DFT results

Calculations on CsTlO2 [R3m, no. 160] with PET-OMAD-S (machine-learned potential) yield a second-order elastic constant C44 of 13.57 GPa, a Poisson's ratio (Hill) of 0.365, a longitudinal wave speed cL in a polycrystal of 3.508 km/s, a speed of sound (shear waves, polycrystal) of 1.617 km/s and a ΘD (elastic) of 207.1 K. With PET-OMAD-S (machine-learned potential), we obtain for Al2SbBi [P-4m2] a second-order elastic constant C44 of 33.45 GPa, a Poisson's ratio (Hill) of 0.263, a longitudinal wave speed cL in a polycrystal of 3.960 km/s, a speed of sound (shear waves, polycrystal) of 2.244 km/s and a ΘD (elastic) of 237.9 K. Calculations on LaZnAl2Si [I4mm, no. 107] with MACE-MPA-0 (machine-learned potential) yield a second-order elastic constant C44 of 45.55 GPa, a Poisson's ratio (Hill) of 0.289, a longitudinal wave speed cL in a polycrystal of 5.398 km/s, a speed of sound (shear waves, polycrystal) of 2.940 km/s and a ΘD (elastic) of 361.7 K. With PET-OMat-S (machine-learned potential), we obtain for Al2NP [R3m, no. 160] a second-order elastic constant C44 of 54.81 GPa, a Poisson's ratio (Hill) of 0.269, an empirical-model Hv of 9.083 GPa, a longitudinal wave speed cL in a polycrystal of 8.396 km/s, a speed of sound (shear waves, polycrystal) of 4.721 km/s and a ΘD (elastic) of 631.1 K. With PET-OMat-S (machine-learned potential), we obtain for HfZrRh2As2 [P-4m2, no. 115] a second-order elastic constant C44 of 65.39 GPa, a Poisson's ratio (Hill) of 0.332, a longitudinal wave speed cL in a polycrystal of 4.786 km/s, a speed of sound (shear waves, polycrystal) of 2.403 km/s and a ΘD (elastic) of 301.5 K. Calculations on CaCo2SiPb [I4mm, no. 107] with MACE-MPA-0 (machine-learned potential) yield a second-order elastic constant C44 of 43.34 GPa, a Poisson's ratio (Hill) of 0.264, a longitudinal wave speed cL in a polycrystal of 3.867 km/s, a speed of sound (shear waves, polycrystal) of 2.191 km/s and a ΘD (elastic) of 275.7 K. Calculations on Pb [Fm-3m, no. 225] with LDA yield a second-order elastic constant C44 of 21.26 GPa, a Poisson's ratio (Hill) of 0.384, a longitudinal wave speed cL in a polycrystal of 2.458 km/s, a speed of sound (shear waves, polycrystal) of 1.068 km/s and a ΘD (elastic) of 116.6 K. As measured, Pb (Fm-3m) has a C44 of 14 GPa (fcc, single crystal), a Poisson's ratio of 0.42 (polycrystal, 300 K), a longitudinal speed of sound of 2050 m/s, a transverse speed of sound of 0.86 km/s (298 K) and a Debye temperature of 105 K (compiled low-temperature limit). Calculations on LaCuNiP2 [I-4m2, no. 119] with MACE-MPA-0 (machine-learned potential) yield a second-order elastic constant C44 of 65.05 GPa, a Poisson's ratio (Hill) of 0.294, a longitudinal wave speed cL in a polycrystal of 5.043 km/s, a speed of sound (shear waves, polycrystal) of 2.724 km/s and a ΘD (elastic) of 358.3 K. Calculations on Mg3AlGaSe6 [R3m, no. 160] with MACE-MPA-0 (machine-learned potential) yield a second-order elastic constant C44 of 10.47 GPa, a Poisson's ratio (Hill) of 0.338, a longitudinal wave speed cL in a polycrystal of 3.877 km/s, a speed of sound (shear waves, polycrystal) of 1.919 km/s and a ΘD (elastic) of 218.4 K. With PET-OMat-S (machine-learned potential), we obtain for Zr3CoNi2Al3 [P-62m] a second-order elastic constant C44 of 80.58 GPa, a Poisson's ratio (Hill) of 0.318, a longitudinal wave speed cL in a polycrystal of 5.769 km/s, a speed of sound (shear waves, polycrystal) of 2.982 km/s and a ΘD (elastic) of 394.9 K. With PET-OMat-S (machine-learned potential), we obtain for Ca2HgP2 [I4/mmm, no. 139] a second-order elastic constant C44 of 3.24 GPa and a Poisson's ratio (Hill) of 0.333. Calculations on ScGeTe [P4/nmm, no. 129] with PET-MAD-S 1.6 (machine-learned potential) yield a second-order elastic constant C44 of 45.03 GPa, a Poisson's ratio (Hill) of 0.228, a longitudinal wave speed cL in a polycrystal of 4.526 km/s, a speed of sound (shear waves, polycrystal) of 2.687 km/s and a ΘD (elastic) of 315.1 K. With PBEsol, we obtain for In4PBi2Sb [P-4m2] a second-order elastic constant C44 of 20.84 GPa, a Poisson's ratio (Hill) of 0.327, a longitudinal wave speed cL in a polycrystal of 3.202 km/s, a speed of sound (shear waves, polycrystal) of 1.623 km/s and a ΘD (elastic) of 167.8 K. Calculations on TaTi4CN4 [P3m1, no. 156] with SevenNet-0 (machine-learned potential) yield a second-order elastic constant C44 of 70.14 GPa, a Poisson's ratio (Hill) of 0.312, a longitudinal wave speed cL in a polycrystal of 8.067 km/s, a speed of sound (shear waves, polycrystal) of 4.217 km/s and a ΘD (elastic) of 646.3 K. Calculations on Nb5Ni [P4/mmm, no. 123] with SevenNet-l3i5 (machine-learned potential) yield a second-order elastic constant C44 of 27.89 GPa, a Poisson's ratio (Hill) of 0.409, a longitudinal wave speed cL in a polycrystal of 5.031 km/s, a speed of sound (shear waves, polycrystal) of 1.977 km/s and a ΘD (elastic) of 258.7 K. Calculations on CaCd5 [P6/mmm, no. 191] with PET-OMAD-S (machine-learned potential) yield a second-order elastic constant C44 of 23.97 GPa, a Poisson's ratio (Hill) of 0.292, a longitudinal wave speed cL in a polycrystal of 3.498 km/s, a speed of sound (shear waves, polycrystal) of 1.895 km/s and a ΘD (elastic) of 220.8 K.